Computed values

crystal, symmetry, method, remark, result, experiment
monoclinic AuAg7InGa, Pm, vdW-DF-C09, -, volume per atom 17 A^3/atom, -
B3 magnesium oxide, -, DFT-PBEsol, without LO-TO splitting, ω_max(Γ) 499 cm⁻¹, "MgO (rocksalt, Fm-3m): highest zone-centre phonon = 396.5 cm⁻¹ (single crystal, 295 K, infrared reflectance)"